First-principles data

We ran HSEsol on a 2D form of Ga6Te5Se (Cm) (layer count 2) and found that its calculated band gap is 1.87 eV. Measurements on BaCrO4 (Pnma) find a band gap of 2.63 eV (powder, UV-visible diffuse reflectance). When BaCrO4 (I41/a) is calculated with HSE, the calculated band gap is 4.14 eV. We ran HSE on Sr2Ca4La (P3m1) and found that its calculated band gap is 0.00 eV. When the (100) surface of Zn5STe4 (Imm2) (6.3 Å film) is calculated with DFT-LDA, the calculated band gap is 1.81 eV. We ran HSE on a (001) film of TbScGe (about 8 Å thick, with Y for the outermost Tb) and found that its calculated band gap is 0.00 eV. When the (110) surface of Pd7SnP2 (Fmmm) (7.9 Å film) is calculated with HISS, the calculated band gap is 0.00 eV. We ran GGA-PBEsol on GdY3Sc4O12 (Pm) and found that its calculated band gap is 3.50 eV. When the (10-10) Ca2VIr3 surface (P63/mmc) (d_slab = 4.7 Å) is calculated with vdW-DF-cx, the calculated band gap is 0.00 eV. When Hf2N2O (I4/mmm) is calculated with PBEsol0, the calculated band gap is 3.65 eV. When the (010) imiterite Ag2HgS2 surface (d_slab = 7.9 Å) is calculated with HSE12s, the calculated band gap is 1.72 eV. We ran HSE on the (110) NaCoF3 surface (Cmcm) (d_slab = 8.5 Å) (remark: doubtful: two programs disagree under PBEsol) and found that its calculated band gap is 4.56 eV. When RbLiZnO2 (C2/m) is calculated with BEEF-vdW, the calculated band gap is 2.44 eV. We ran HSE on the (11-20) CaLaNi4Ge2 surface (P-6m2) (d_slab = 4.1 Å) and found that its calculated band gap is 0.00 eV. When half-Heusler ScRhTe is calculated with mBEEF, the calculated band gap is 0.56 eV. When a 2D form of InGa3TeSe3 (Cm) (layer count 2) is calculated with rVV10, the calculated band gap is 0.62 eV. We ran GGA-PBEsol on Cd3La4Ge (P4/mmm) and found that its calculated band gap is 0.00 eV.